Computed values

According to MACE-MPA-0 (machine-learned potential), Ti3Au [P4/mmm] (remark: without LO-TO splitting) has an ω_max(Γ) of 257 1/cm. According to HSE06, YAgS2 [C2] has a calculated minimum vertical band gap of 3.319 eV. According to r2SCAN, Zn₃Be₂S₃Se₂ [R3m] has a volume of 18.7 Å³ per atom. At the optPBE-vdW level, Ag₂KRbSe₂ [P3̄m1] shows a compression modulus of 28 GPa. At the r2SCAN level, Sn₅S₄Te [C2/m] (constrained to the Pb₅S₄Te lattice) shows an avg. NN distance rNN of 2.783 angstrom and a Sn-site bond length averaged over the 6 nearest neighbours of 3.053 angstrom. According to PBEsol, Al₂Cu₂Te₃Se [C2] has a calculated band gap of 0.93 eV. According to PET-OMAD-S+D3(BJ) (machine-learned potential), CaMgPCl [R-3m] has a C44 of 29.75 GPa, a polycrystalline Poisson's ratio ν (Hill average) of 0.245, a polycrystalline longitudinal sound velocity of 5.438 km/s, a transverse sound velocity vt of the polycrystalline aggregate of 3.160 km/s and a ΘD (elastic) of 372.6 K. Experimentally, Nb2O5 (C2/m) has a volume of 14.64 Å³/atom (diffraction). According to PET-MAD-S 1.6 (machine-learned potential), niobium pentoxide (Nb₂O₅) [C2/m] has a volume of 17.3 Å³ per atom. In the lab, unstrained CdTe (F-43m) shows a highest zone-centre phonon of 141 cm⁻¹ (Raman scattering). At the r2SCAN level, cubic cadmium telluride (uniaxially strained by +4.5% along [110]) (remark: without LO-TO splitting) shows an ω_max(Γ) of 136 1/cm. According to LDA+U, InMnVF6 [P312] has a hole eff. mass (directional harmonic avg.) of 2.178 mₑ and a largest single-site spin moment (m_max) of 4.639 μ_B. According to r2SCAN, Mg₄PbSeTe₄ [I4/mmm] (at 4 gigapascals) (remark: doubtful) has an average electronic part of the relative permittivity of 9.890 and a long-wavelength refractive index n∞ averaged over polarisation directions of 3.145. At the PBEsol level, Co₈Mo [I4/mmm] shows a volume of 10.7 Å³ per atom. According to LDA, AlIn₃N₃P [Cm] has a formation energy from the elements of -0.41 eV atom⁻¹. At the PBEsol level, Ir₂FeMn [I4̄m2] (remark: doubtful) shows a net magnetic moment μ of 0.20 Bohr magnetons per atom. According to vdW-DF3-opt1, V₂Se [P4/nmm] (constrained to the V₂Te lattice) has a density of states within about 0.2 eV of the Fermi energy of 0.863 states/eV per atom. According to SevenNet-0 (machine-learned potential), Cd₅S₂Se₃ [R3̄m] (remark: without LO-TO splitting) has an ω_max(Γ) of 247 1/cm.